DFT results

RbGe in P-62m, hexagonal by PBEsol (remark: doubtful) -> mean clamped-ion dielectric constant 5.061, long-wavelength index of refraction (isotropic average) 2.250
MgY2SiO6 in I4/m, tetragonal, lattice parameters set to MgLa2SiO6 values by LDA -> computed bandgap energy 3.43 eV
ordered ZrS1.5Se0.5 in P-3m1, trigonal by rVV10 -> K0 38 GPa
SrAgZn2Ga in Imm2, orthorhombic, lattice parameters set to SrMgZn2Ga values by r²SCAN -> electronic density of states near the Fermi level (within about 0.2 eV) 0.523 states/eV per atom, unscreened plasma energy averaged over polarisation directions 5.816 eV, mean ρ0 × λ over crystal directions 11.55 10⁻¹⁶ Ω m²
TaIr7 in Fm-3m by GFN1-xTB (tight binding) -> average volume per atom 14.7 Å3/atom
Y2Se3 in C2/m, +1.5% biaxial strain in the (001) plane by PBEsol -> computed bandgap energy 1.02 eV
Ti3SO5 in P31m, trigonal by HSE06+D3 (remark: doubtful: two programs disagree under rVV10) -> min. optical phonon freq. at Γ (imag. as negative) 27.98 cm^-1
Nb2Co5Ni in Cmmm, orthorhombic by PBEsol -> formation energy from the elements -0.14 eV atom⁻¹
ScHfMo4 in F-43m, cubic by PET-MAD-S 1.6 (machine-learned potential) -> formation energy from the elements -0.11 eV atom⁻¹
ordered In0.6Ga0.4As0.2Sb0.8 in R3m, rhombohedral by PBEsol -> electronic density of states near the Fermi level (within about 0.2 eV) 0.042 states/eV per atom
2H-MoTe2 in P63/mmc, +0.75% uniaxial strain along [1-100] by HSE12s -> computed minimum direct energy gap 1.259 eV; vs lab value: unstrained MoTe2 (P63/mmc): smallest direct gap = 1.06 eV (spectroscopic ellipsometry)
KClF6 in R-3, rhombohedral, +2.25% [11-20] uniaxial strain by PBEsol (remark: without LO-TO splitting) -> maximum zone-center phonon frequency (no LO-TO splitting) 584 cm^-1
Heusler TiCu2In in Fm-3m, cubic by r2SCAN-L -> formation energy from the elements -0.12 eV atom⁻¹
Ba2Lu2O5 in P4/mmm, tetragonal by MACE-MPA-0 (machine-learned potential) -> average volume per atom 17.6 Å3/atom
CsCl-type PdIn, biaxially strained by +2% in the (111) plane by PBEsol -> average volume per atom 17.5 Å3/atom
AuInS2 in R-3m, rhombohedral, +2% strain along [0001], no Poisson relaxation by PBEsol -> computed bandgap energy 0.55 eV
LiK2AlCl6 in Fm-3m by r²SCAN -> computed minimum direct energy gap 4.934 eV
GeZr2TiO8 in Cmm2, orthorhombic, lattice parameters set to HfZr2TiO8 values by GW (G₀W₀@HSE06) -> computed bandgap energy 4.06 eV
Zn2SiO4 in I-42m, +0.5% uniaxial strain along [001] by HSE06 -> computed bandgap energy 4.59 eV; vs lab value: unstrained Zn2SiO4 (willemite, R-3): band gap = 5.4 eV
ZnAl2O4 spinel, -1.5% [111] uniaxial strain by rigid-ion Morse (force field) -> E_strain 2.119 meV/atom, σ (uniaxial, tension positive) -4.809 GPa
Hf2Ni2GaSb in I-42d, tetragonal by r²SCAN -> harmonic mean of the directional hole effective masses 0.538 mₑ, highest Γ-point phonon frequency of the simulation cell 251.9 cm^-1
MgPt2Al in I4/mmm, tetragonal by HISS+SOC -> computed bandgap energy 0.00 eV
Ti2W in Cmcm by HSE06 -> average volume per atom 16.4 Å3/atom
AlB2N3 in Cm by PBE0 -> computed bandgap energy 4.76 eV